DFT results

PBEsol gives orthorhombic CdNa (Pmmn, orthorhombic) ([100] axis strained uniaxially by +2.4%) an a-axis length of 3.213 angstrom, a b of 5.150 angstrom, a c-axis lattice parameter of 5.906 angstrom, a volumetric mass density of 4.600 g/cm^3, a mean NN distance of 3.149 angstrom and a smallest first-neighbour distance of sodium of 3.149 angstrom.
PBEsol gives cubic BaO6Ru2Sr (Fm-3m, cubic) ((111) plane strained biaxially by -0.5%) an a-axis length of 7.884 angstrom, a volumetric mass density of 7.090 g/cm^3, a mean NN distance of 2.132 angstrom, a smallest first-neighbour distance of oxygen of 1.971 angstrom, a maximum first-shell bond length around oxygen of 1.971 angstrom and an out-of-plane strain normal to (111) of 0.440 %.
PBE gives tetragonal Co2GdGeSn (I4mm, tetragonal) an a-axis length of 4.077 angstrom, a c-axis lattice parameter of 10.79 angstrom, a volumetric mass density of 8.639 g/cm^3 and a mean NN distance of 2.522 angstrom.
PBE gives orthorhombic B3CMnSc (Pbam, orthorhombic) an a-axis length of 5.644 angstrom, a b of 10.81 angstrom and a c-axis lattice parameter of 3.306 angstrom.
PBE+D3(BJ) predicts that trigonal GaIn3Se4 (P3m1, trigonal) has an a-axis length of 3.954 angstrom, a c-axis lattice parameter of 16.55 angstrom, a volumetric mass density of 5.409 g/cm^3, a mean NN distance of 2.612 angstrom, a smallest first-neighbour distance of gallium of 2.538 angstrom and a maximum first-shell bond length around gallium of 2.619 angstrom.
PBE+D3(BJ) predicts that BiSbSTe2 (R3m) (+2% biaxial strain in the (0001) plane) has an a-axis length of 4.281 angstrom, a c-axis lattice parameter of 28.26 angstrom, a volumetric mass density of 6.865 g/cm^3, a mean NN distance of 2.945 angstrom, a smallest first-neighbour distance of bismuth of 3.041 angstrom and a maximum first-shell bond length around bismuth of 3.291 angstrom.
rev-vdW-DF2 predicts that hexagonal AlB3N4 (P-6m2, hexagonal) has an a-axis length of 2.635 angstrom, a c-axis lattice parameter of 26.86 angstrom, a volumetric mass density of 2.374 g/cm^3, a mean NN distance of 1.559 angstrom, a smallest first-neighbour distance of boron of 1.521 angstrom and a maximum first-shell bond length around boron of 1.521 angstrom.
PBE gives ZrTa2N3 (C2/m) (+1.5% uniaxial strain along [001]) an a-axis length of 13.78 angstrom, a b of 3.141 angstrom, a c-axis lattice parameter of 6.410 angstrom, a volumetric mass density of 12.18 g/cm^3, a mean NN distance of 2.204 angstrom and a smallest first-neighbour distance of tantalum of 2.163 angstrom.
PBEsol gives orthorhombic Cu2GeMn2Sb (Pmm2, orthorhombic) ((100) plane strained biaxially by -1%) an a-axis length of 3.767 angstrom, a b of 3.796 angstrom, a c-axis lattice parameter of 6.089 angstrom, a volumetric mass density of 8.227 g/cm^3, a mean NN distance of 2.512 angstrom and a smallest first-neighbour distance of copper of 2.497 angstrom.
r2SCAN gives Si5C3 (Pm) (at 3 GPa) an a-axis length of 4.963 angstrom, a b of 2.744 angstrom, a c-axis lattice parameter of 6.887 angstrom, a volumetric mass density of 3.204 g/cm^3, a mean NN distance of 1.841 angstrom and a smallest first-neighbour distance of silicon of 1.836 angstrom.
PBE gives monoclinic AlAs4In5P2 (Pm, monoclinic) ((001) plane strained biaxially by -1.6%) an a-axis length of 7.279 angstrom, a b of 4.188 angstrom, a c-axis lattice parameter of 10.54 angstrom, a volumetric mass density of 4.976 g/cm^3, a mean NN distance of 2.552 angstrom and a smallest first-neighbour distance of arsenic of 2.483 angstrom.
PBEsol gives monoclinic Cr3N8Nb2Ti3 (Pm, monoclinic) ((010) plane strained biaxially by +3.6%) an a-axis length of 5.404 angstrom, a b of 2.917 angstrom, a c-axis lattice parameter of 10.03 angstrom, a volumetric mass density of 6.378 g/cm^3, a mean NN distance of 2.076 angstrom and a smallest first-neighbour distance of titanium of 2.062 angstrom.
PBEsol gives TaNb2VO10 (Pm) (-1% uniaxial strain along [100]) an a-axis length of 3.885 angstrom, a b of 3.777 angstrom, a c-axis lattice parameter of 12.68 angstrom, a volumetric mass density of 5.156 g/cm^3, a mean NN distance of 1.832 angstrom and a smallest first-neighbour distance of tantalum of 1.879 angstrom.
PBE gives monoclinic Cr2N6NbTa3 (Pm, monoclinic) (ferromagnetic configuration) an a-axis length of 5.111 angstrom, a b of 2.858 angstrom, a c-axis lattice parameter of 8.854 angstrom, a volumetric mass density of 10.58 g/cm^3, a mean NN distance of 2.059 angstrom and an interaxial angle β in the conventional cell of 90.00 degrees.
PBEsol gives tetragonal MoO6Se (P4/mmm, tetragonal) (pressure: 2.5 GPa) an a-axis length of 3.717 angstrom, a c-axis lattice parameter of 7.341 angstrom, a volumetric mass density of 4.436 g/cm^3 and a mean NN distance of 1.834 angstrom.
PBEsol gives rhombohedral F6LiNb (R-3, rhombohedral) an a-axis length of 5.513 angstrom, a c-axis lattice parameter of 13.59 angstrom, a volumetric mass density of 2.978 g/cm^3 and a mean NN distance of 1.915 angstrom. As measured, it has a = 5.318, c = 13.586 Å (299 K, synchrotron powder XRD).
PBEsol gives rhombohedral N4Si2Zr (R3m, rhombohedral) ((0001) plane strained biaxially by +2.4%) an a-axis length of 5.862 angstrom, a volumetric mass density of 4.656 g/cm^3, a mean NN distance of 1.875 angstrom and a maximum first-shell bond length around nitrogen of 2.166 angstrom.
PBE gives anatase O2Ti (pressure: 4 GPa) an a-axis length of 3.789 angstrom, a c-axis lattice parameter of 9.562 angstrom, a volumetric mass density of 3.864 g/cm^3, a mean NN distance of 1.936 angstrom, a smallest first-neighbour distance of oxygen of 1.936 angstrom and a maximum first-shell bond length around oxygen of 1.992 angstrom. Experiment gives O2Ti (anatase, I41/amd) at ambient pressure a = 3.782, c = 9.502 Å (single crystal, diffraction) and a density of 3.895 g/cm³ (X-ray).
r2SCAN predicts that tetragonal BaO6SrZr2 (P4/mmm, tetragonal) (pressure: 4.5 GPa) has an a-axis length of 5.860 angstrom, a c-axis lattice parameter of 4.141 angstrom, a volumetric mass density of 5.879 g/cm^3 and a mean NN distance of 2.241 angstrom.
PBE predicts that monoclinic HfO8Ti2Zr (Pm, monoclinic) has an a-axis length of 6.238 angstrom, a b of 3.896 angstrom, a c-axis lattice parameter of 9.381 angstrom, a volumetric mass density of 3.595 g/cm^3, a mean NN distance of 1.897 angstrom and an interaxial angle β in the conventional cell of 91.38 degrees.
PBEsol gives monoclinic BiMgO5V (P2_1/c, monoclinic) ((001) plane strained biaxially by +2.4%) an a-axis length of 5.441 angstrom, a b of 11.82 angstrom, a c-axis lattice parameter of 7.758 angstrom, a volumetric mass density of 5.304 g/cm^3, a mean NN distance of 1.857 angstrom and a smallest first-neighbour distance of vanadium of 1.689 angstrom. Experiment gives BiMgO5V (P21/c) a = 5.305 Å (single crystal, single-crystal X-ray diffraction, on the paper's own axes). Experiment gives unstrained BiMgO5V (P21/c) a density of 5.455 g/cm³ (powder, calculated from X-ray cell, X-ray diffraction).
PBE predicts that tetragonal Ag2B2Ir5V (P4/mbm, tetragonal) has an a-axis length of 9.685 angstrom and a c-axis lattice parameter of 2.876 angstrom.
PBE gives rhombohedral AuInSSe (R3m, rhombohedral) an a-axis length of 3.950 angstrom, a c-axis lattice parameter of 19.03 angstrom, a volumetric mass density of 8.193 g/cm^3, a mean NN distance of 2.749 angstrom, a smallest first-neighbour distance of indium of 2.745 angstrom and a maximum first-shell bond length around indium of 2.859 angstrom.
PBE gives hexagonal ErNi2Sn (P6_3/mmc, hexagonal) an a-axis length of 5.396 angstrom and a c-axis lattice parameter of 16.44 angstrom.